1. chalcopyrite CuGaS2: SCAN atomic volume 18.5 Å³/atom [experiment: volume 18.75 Å³/atom (diffraction)]
2. Ca2AlTaO6 (P21/c): RPBE (remark: of the electrons alone, at long wavelengths) index of refraction 2.07, optical birefringence 0.0155
3. hexagonal Na3Sb (P63/mmc): PBE+D3 calculated bandgap 0.57 eV [experiment: band gap 1.1 eV (hexagonal, Na3As type, n-type)]
4. BiO(IO3) (Pca21): PBE+D3 lattice constant a 5.650 Å, unit-cell edge length b 11.100 Å, cell parameter along the c axis 5.730 Å [experiment: a = 5.658, b = 11.039, c = 5.748 Å (296 K, diffraction, on the paper's own axes)]
5. monoclinic ZnAs2: vdW-DF-cx E_form -0.10 eV per atom [experiment: formation enthalpy -73.61 kJ/mol (emf of a molten-salt cell)]
6. spinel CdCr2O4: HSEsol (remark: the highest of several) ν_LO(Γ) 710 cm-1
7. 3R-ZrCl2: r2SCANh E_form -1.98 eV per atom [experiment: ZrCl2 (phase not stated): formation enthalpy -502 kJ/mol (298.15 K)]
8. RbAuI3 (C2/m), at the r2SCAN+rVV10 geometry: evGW0 calculated E_g^dir 1.33 eV